formula & symmetry & case & theory & result & experimental value \\
\hline
monoclinic calcium manganese osmium oxide Ca2MnOsO6 & P21/c & - & r²SCAN & calculated density 6.26 g/cc; cohesive energy 5.59 eV/atom; DOS at the Fermi level 0.13 per eV per atom & - \\
monoclinic copper vanadium oxide Cu2V4O11 & C2/m & - & r2SCAN+rVV10 & theoretical bandgap energy 0.00 eV & - \\
MgCoTe2 & I-42d & transition: Néel & r2SCAN+rVV10 fit to orders, mean field & molecular-field Néel point (fit to ordered spin states) 374 K & - \\
orthorhombic yttrium indium arsenide Y2InAs & Pmmn & - & r²SCAN & formation energy -1.19 eV/atom & - \\
orthorhombic europium beryllium silicide Eu2BeSi3 & Fmmm & - & r²SCAN & theoretical bandgap energy 0.00 eV & - \\
orthorhombic europium tantalum chromium boride EuTaCrB6 & Imm2 & - & r²SCAN & calculated density 8.06 g/cc; decomposition energy (negative if stable) 71 meV per atom; cohesive energy 6.15 eV/atom; DOS at the Fermi level 0.30 per eV per atom & - \\
Ba2AsF & I-42d & - & r2SCAN+rVV10 & theoretical minimum direct band gap 0.96 eV & - \\
cubic ZrSr2SiO6 & Fm-3m & - & r²SCAN & calculated density 5.54 g/cc; decomposition energy (negative if stable) 77 meV per atom; cohesive energy 6.46 eV/atom & - \\
Na2La2Sb2O & I4/mmm & - & r2SCAN+rVV10 & theoretical bandgap energy 0.15 eV & - \\
tetragonal Hg2BrCl & I4mm & - & r2SCAN+D4 & net spin moment 0.00 μB/atom & - \\
TlI & Fm-3m & - & GGA-PBE & net spin moment 0.00 μB/atom & - \\
HgPdSe2 & C2/m & - & optB86b-vdW & average volume per atom 23.3 Å³/atom & - \\
monoclinic cesium molybdenum oxide Cs2MoO4 & C2/m & - & GGA-PBE & net spin moment 0.00 μB/atom & - \\
tetragonal NbKOF3 & P4mm & - & GGA-PBEsol & average volume per atom 18.3 Å³/atom & - \\
orthorhombic barium zinc sulfide Ba2ZnS3 & Cmc21 & - & HSE & theoretical minimum direct band gap 2.96 eV & Ba2ZnS3 (Pnma): band gap = 3.18 eV (powder, optical absorption spectrum) \\
FrSb3F10 & C2/m & - & r2SCAN+rVV10 & formation energy -2.55 eV/atom & - \\